Simulation summary

Crystal	Space group	Case	Method	Remark	Result	experimental value
monoclinic Ca<sub>2</sub>PtRhSi<sub>2</sub> (calcium platinum rhodium silicide)	No. 11	-	r2SCAN	-	cell parameter a 7.250 Å; lattice constant b 4.047 Å; c-axis lattice parameter 8.103 Å; volumetric mass density 6.066 g cm⁻³; ⟨d<sub>NN</sub>⟩ 2.634 Å; conventional unit cell angle β 90.03 °	-
zero-dimensional perovskite Cs4PbBr6	R-3c	Au substituting for Pb, 1 in 4	PBEsol+D3	doubtful: it includes the strain energy of another functional's geometry	energy of substitution 3.47 eV	-
monoclinic ScBiO<sub>3</sub> (scandium bismuth oxide)	No. 14	(001) surface, 11.3 Å film	HSE06	-	theoretical energy gap 4.14 eV	-
trigonal La<sub>3</sub>RhAg<sub>2</sub>In<sub>3</sub> intermetallic	No. 157	-	r2SCAN	-	cell parameter a 7.625 Å; c-axis lattice parameter 4.490 Å	-
tetragonal MnFe<sub>3</sub>N<sub>4</sub> (manganese iron nitride)	No. 121	substitutional cobalt on the manganese site, 1 in 4	r2SCAN	-	energy of substitution 0.48 eV	-
Fe2NiAl3	P4/mmm	In substituting for Al (next to 6 Al and 8 Fe), 1 in 12	HSE06	doubtful: it relaxed to a cell whose proportions differ from the given one's by over 8%	electronic density of states near the Fermi level (within about 0.4 eV) 0.220 states/eV per atom; spin polarisation in the vicinity of the Fermi level -8.60 %; total spin magnetic moment of the cell 20.09 μB; largest on-site spin moment 2.717 μB	-
orthorhombic TaNbO<sub>5</sub> (tantalum niobium oxide)	No. 26	-	PBEsol	-	V/N 17.3 Å³/atom	-
Ni2PTe2	P63/mmc	Pt substituting for Ni, 1 in 12	r2SCAN-L	doubtful: it includes the strain energy of another functional's geometry	energy of substitution 0.04 eV	-
orthorhombic Co<sub>6</sub>Ga<sub>5</sub>Al intermetallic	No. 65	-	PBEsol	-	Debye temperature from elastic wave velocities 451.8 K	-
tetragonal TiMnO<sub>4</sub> (titanium manganese oxide)	No. 119	(100) surface, 5.6 Å film	r2SCAN	-	⟨d<sub>NN</sub>⟩ 1.824 Å; z<sub>max</sub> − z<sub>min</sub> of the slab's atomic positions 4.616 Å; shortest nearest-neighbor distance 1.755 Å	-
tetragonal Co<sub>2</sub>NiCu<sub>2</sub> intermetallic	No. 107	-	HSE06	doubtful: it includes the strain energy of another functional's geometry	formation energy from the elements 0.04 eV/atom	-
geikielite (MgTiO<sub>3</sub>)	No. 148	substitutional sodium on the titanium site, 1 in 8	TPSSh	-	theoretical max. energy gap near E<sub>F</sub> 2.444 eV; theoretical energy gap between occupied and unoccupied states 1.750 eV; total spin magnetic moment of the cell 3 μB; largest on-site spin moment 0.583 μB	undoped MgTiO3 (R-3): band gap 3.7 eV (298 K)
tetragonal SnMoO<sub>4</sub> (tin molybdenum oxide)	No. 109	-	PET-OMat-S (machine-learned potential)	not the ground state	B<sub>0</sub> 194 GPa	-
rhombohedral CdS (cadmium sulfide)	No. 160	(11-20) surface, 6.2 Å film	r2SCAN	-	valence band maximum below the vacuum level 6.25 eV	CdS (P63mc): ionisation energy 7.26 eV (photoemission)
rhombohedral In<sub>4</sub>Ga<sub>3</sub>P<sub>6</sub>As	No. 160	substitutional germanium on the gallium site (site 1 of 3), 1 in 9	LDA	doubtful: it includes the strain energy of another functional's geometry	energy of substitution 1.15 eV	-
trigonal SrAg<sub>2</sub>Te<sub>2</sub> (strontium silver telluride)	No. 164	-	r2SCAN+SOC	-	electron effective mass 0.13 m_e	-
cubic Ba<sub>2</sub>CdPoO<sub>6</sub>	No. 225	substitutional phosphorus on the polonium site, 1 in 4	PBEsol	-	total spin magnetic moment of the cell 1.074 μB; largest on-site spin moment 0.157 μB	-
tetragonal FeNi<sub>4</sub>Zn<sub>3</sub> intermetallic	No. 123	-	GAM	-	electronic density of states near the Fermi level (within about 0.4 eV) 0.524 states/eV per atom; spin polarisation in the vicinity of the Fermi level -34.24 %; largest on-site spin moment 2.945 μB	-
tetragonal Pb<sub>4</sub>SnS<sub>5</sub> (lead tin sulfide)	No. 87	(100) surface, 4.6 Å film	HSE06	-	surface energy per unit area 0.35 J/m^2	-
wurtzite MgTe	No. 186	substitutional rhodium on the magnesium site, 1 in 18	r2SCAN+D3(BJ)	-	energy of substitution 3.40 eV	-
Na4UO5	I4/m	(001) surface, 6.9 Å film	HSE06	-	valence band maximum below the vacuum level 4.84 eV	-
monoclinic Ga<sub>3</sub>AlN<sub>3</sub>As	No. 8	substitutional silicon on the gallium site (next to 4 N), 16.7% Si	PBEsol	-	electronic density of states near the Fermi level (within about 0.4 eV) 0.087 states/eV per atom	-
tetragonal La<sub>3</sub>CoBi intermetallic	No. 140	(100) surface, 14.9 Å film	HSE06	doubtful: it includes the strain energy of another functional's geometry	surface energy per unit area 0.78 J/m^2	-
tetragonal InAl<sub>2</sub>NP<sub>2</sub>	No. 119	neutral nitrogen vacancy, 30-atom cell	HLE17	-	total spin magnetic moment of the cell 0.996 μB; largest on-site spin moment 0.048 μB	-